Calculated properties

Calculations on bismuth antimonide (R3m) with r2SCAN+D4 yield a shear modulus of 21 GPa and a Young's modulus of 53 GPa.

Calculations on Sr3Te2S (P-3m1) with r2SCAN+rVV10 yield a bulk modulus of 41 GPa.

Calculations on O9 Ti3 Y2 (Pnma) with HSE yield a calculated band gap of 3.9 eV.

Calculations on CsSc6Ir5PtAl2Te2 (P-4m2) with r²SCAN yield a volume of 21 Å³/atom.

Calculations on ordered Cs0.5Li0.5Ni6SbO9 (P1) with r2SCAN+U yield a density of 5.79 g/cm³ and an energy above competing phases of 27 meV/atom.

With HSE, we obtain for Ag2 C16 Gd1 N12 Rh1 (Pm) a calculated band gap of 1.9 eV.

With r²SCAN, we obtain for Co15Pt5Cu3Ge (P-3m1) a density of 12.18 g/cm³, an energy above competing phases of 43 meV/atom, a cohesive energy of 4.87 eV/atom and a states at Fermi level of 0.52 per eV per atom.

With r²SCAN, we obtain for a (10-13) slab of Hf2 N1 Zr6 (P-3m1) a surface energy of 1.9 J/m2.

Calculations on N17 Zr16 (R-3m) with r²SCAN yield a bulk modulus of 243 GPa.

With r²SCAN, we obtain for scandium vanadate (C2/m) a bulk modulus of 133 GPa. In the lab, ScVO4 (zircon, I41/amd) shows a bulk modulus of 178 GPa (300 K, high-pressure powder XRD).

Calculations on As1 Mg9 N3 Sb2 (Cmmm) with evGW0 from r2SCAN yield a least direct gap by evGW0 of 2.07 eV.

With HSE, we obtain for O64 Os1 W15 Zr8 (R3) a calculated band gap with spin-orbit coupling of 2.19 eV.

Calculations on a (100) slab of Fe4 Lu3 Si8 Tb1 (Pm) (no spin) with r²SCAN yield a surface energy of 1.5 J/m2.

Calculations on Zr15WO9N16 (P1) with r²SCAN yield a net moment of 0.0 μB/atom.

With r²SCAN, we obtain for K2BeSiS4 (Fddd) a shear modulus of 11 GPa and a Young's modulus of 29 GPa.

With LDA, we obtain for SrRh6SbAs3 (P-6m2) a net moment of 0.0 μB/atom.